- tetragonal CoYBC (P4/nmm): DFT-r2SCAN formation enthalpy -0.44 eV/atom
- hexagonal Cd12Sr2Li3Na (P-6m2): DFT-r2SCAN formation enthalpy -0.23 eV/atom
- monazite-type CrSrO4: Boltzmann equation in r²SCAN relative coherence contribution to the lattice thermal conductivity at 300 K (BTE, r2SCAN) 27.68 %, highest-to-lowest directional ratio of lattice thermal conductivity κl at 300 K obtained by solving the BTE with r2SCAN force constants 1.29, minimum over directions of the lattice thermal conductivity κl at 300 K from r2SCAN Boltzmann transport 1.26 W/m-K, average frequency-normalised phonon linewidth at 300 K (Boltzmann transport, r2SCAN) 4.08 %, mean phonon thermal conductivity at 300 K calculated with the r2SCAN functional 1.44 W/m-K
- orthorhombic MnCu2S3 (Fdd2): DFT-r2SCAN crystallographic density Dx 4.23 g/cm3, energy above the convex hull of competing phases 16 meV per atom, E_coh per atom 3.86 eV/atom, N(EF) 0.46 per eV per atom
- Ca3ErPd4 (Im-3m), spin-orbit: if heavy: phonons alone in r²SCAN, at 300 K electron-phonon resistivity ρe-ph at T = 300 K 8.37 micro-ohm cm, conduction-electron mean free path at 300 K calculated with r2SCAN plus any correction for spin-orbit interaction 23.9 nm
- orthorhombic CuNa2P (Cmcm): r²SCAN+rVV10 elastic shear modulus 24 GPa, elastic modulus (E) 60 GPa
- rhombohedral Mg4RbP3 (R-3m): r²SCAN+rVV10 elastic shear modulus 31 GPa, elastic modulus (E) 75 GPa
- rhombohedral AlGeTe (R-3m): ensemble Monte Carlo (on r²SCAN's valleys corrected by HSE06) v_drift (electrons, F = 20 kV/cm) 0.793 10⁷ cm/s
- cubic Ca3SbP (Pm-3m): r²SCAN+rVV10 formation enthalpy -1.17 eV/atom
- tetragonal ordered Ga0.5Al0.5P (P-4m2): ensemble Monte Carlo (on r²SCAN's valleys corrected by HSE06) v_drift (electrons, F = 100 kV/cm) 1.27 10⁷ cm/s
- NbNi2B2 (C2/m), spin-orbit: if heavy: DFT-r2SCAN phonon-limited resistivity at 300 K along the most conductive direction (r2SCAN, with any spin-orbit correction) 23.23 micro-ohm cm, r2SCAN electrical resistivity anisotropy ratio (max/min, including any SOC correction) 2.08, phonon-limited resistivity at 77 K from the Ziman formula (r2SCAN, including any spin-orbit correction) 3.22 micro-ohm cm, phonon-limited temperature coefficient of resistivity α (300 K) 0.421 % per K, Drude momentum relaxation time of electrons at 300 K in r2SCAN, with any spin-orbit coupling correction included 15.7 fs, plasma frequency ωp (r²SCAN, with any spin-orbit correction) 3.17 eV
- orthorhombic PtSiSb (001) surface (Pbca): DFT-r2SCAN work function 5.03 eV
- Na2MgGeTe4 (I-42m): r²SCAN's bands fitted to HSE06's (with spin-orbit coupling) electronic band gap used (HSE06 hybrid functional, spin-orbit effects included) 0.83 eV
- rhombohedral Al3O7P (R3m): DD-r²SCANH bandgap difference (lowest direct − fundamental, DD-r2SCANH) 0.07 eV
- gamma-In2Se3: DFT-HSE06 computed band gap 1.98 eV [experiment: band gap 2.0 eV (γ, approximate)]
- Sb2AsS2 (C2/m): an independent-particle absorption spectrum (r²SCAN, shifted to HSE06's gap) computed absorption onset relative to the band gap 0.28 eV, Δn at 589 nm 1.131, refractive index n (λ = 589 nm) 4.68
- monoclinic Al2GaSb3 (Cc): r²SCANh computed band gap 1.70 eV
- monoclinic NiZnF5 (C2/c): r²SCAN+U net spin moment 0.00 Bohr magnetons per atom
- tetragonal GaZn2NaTe4 (I-42m): phonons at Γ and the response to a field (r²SCAN) AMSET input static dielectric constant ε0 10.2, polar phonon effective energy ħω_eff 22 meV
- orthorhombic Bi2Sr3O (Pbam): Meep, on r²SCAN 193 nm extinction ratio as a wire-grid polarizer 12.9 dB, wire-grid transmission for the passed polarisation at 193 nm 25 %
- rhombohedral HgMgTeSe (R3m), temperature: 300: DFT-HSE06 lattice part of the thermal conductivity parallel to c at 300 K (Boltzmann transport theory, HSE06 hybrid DFT) 2.27 W/m-K
- pilsenite (Bi4Te3): r²SCAN+rVV10 average volume per atom 34.6 Å^3/atom [experiment: volume 34.22 Å³/atom (diffraction)]
- RbGd2CuSe4 (Cmcm): DFT-r2SCAN crystallographic density Dx 6.00 g/cm3, energy above the convex hull of competing phases -31 meV per atom, E_coh per atom 4.59 eV/atom
- hexagonal SnCdGd (30-32) surface (P-62m): DFT-r2SCAN work function 3.74 eV